Simulation summary

At the PBE level, O3-NaRhO2 in R-3m (+0.75% biaxial strain in the (0001) plane) shows a volume of 11 Å³ per atom. Experimentally, unstrained NaRhO2 (R-3m) has a volume of 10.75 Å³/atom (diffraction).
At the MACE-MPA-0 (machine-learned potential) level, RuNiSi2 in No. 31 shows a volume of 13 Å³ per atom.
According to PBEsol, ordered WGe0.25Si1.75 in No. 38 (at 4 GPa) has a volume of 13 Å³ per atom.
According to EAM (force field), Pt2AgCu in No. 225 has a volume of 14 Å³ per atom.
According to PBEsol, ordered Hf0.25Zr0.75O2 in No. 115 (+3% biaxial strain in the (001) plane) has a volume of 12 Å³ per atom.
At the GFN1-xTB (tight binding) level, ordered MoS0.75Se1.25 in No. 6 (-0.5% uniaxial strain along [100]) (remark: doubtful: it relaxed to a cell whose proportions differ from the given one's by over 8%) shows a volume of 19 Å³ per atom.
At the PBEsol level, SrFePb2S6 in I-42m shows a volume of 26 Å³ per atom.
At the r2SCAN level, Pb3Se2Te in No. 164 (-1.5% biaxial strain in the (0001) plane) shows a volume of 31 Å³ per atom.
At the PBEsol level, Cd3Se2Te in No. 36 (-1% biaxial strain in the (010) plane) shows a volume of 30 Å³ per atom.
At the PBE level, Mn2NiZn in No. 123 (+2% uniaxial strain along [100]) shows a volume of 13 Å³ per atom.
At the PBEsol level, ordered AlAs0.25Sb0.75 in No. 8 (at 0.5 GPa) shows a volume of 27 Å³ per atom.
At the SevenNet-l3i5 (machine-learned potential) level, hafnium silicate in No. 119 shows a volume of 12 Å³ per atom. As measured, HfSiO4 (I41/amd) has a volume of 10.73 Å³/atom (diffraction).